Calculated properties

compound	symmetry	system	theory	average volume per atom [Å³ per atom]	observed
GaAlNP	R3m	-	PBEsol+D3(BJ)	14.9	-
WCu	P4/mmm	-1% biaxial strain in the (001) plane	PET-OMAD-S (machine-learned potential)	13.5	-
tetragonal BiOI	-	+0.8% equibiaxial strain in (001)	r2SCAN+D3(BJ)	24.7	unstrained BiOI (P4/nmm): volume 24.34 Å³/atom (295 K, diffraction)
C11b NbSi₂	-	-	SevenNet-l3i5 (machine-learned potential)	14.6	NbSi2 (P6222): volume 14.60 Å³/atom (diffraction)
AuCuMn2Sb2	Cm	+0.5% uniaxial strain along [001]	MACE-MPA-0 (machine-learned potential)	20.8	-
CuSc₂PbO₆	P6̄m2	-	DFT-PBE	12.8	-
AuCuSn2	Pnnm	-	PBE+D3(BJ)	21.0	-
NiAs-type TiTe	-	-	DFT-PBE	21.2	volume 20.34 Å³/atom (diffraction)
Sn3Zn2S5	I4/mmm	-	SevenNet-l3i5 (machine-learned potential)	22.2	-
ordered AlSb₀.₂₅As₀.₇₅	P4̄3m	-	DFT-PBEsol	24.4	-
CdFeO₂	P4/mmm	-	PET-OMat-S (machine-learned potential)	12.3	-
WNbCN	Pmm2	-	PET-MAD-S 1.6 (machine-learned potential)	10.8	-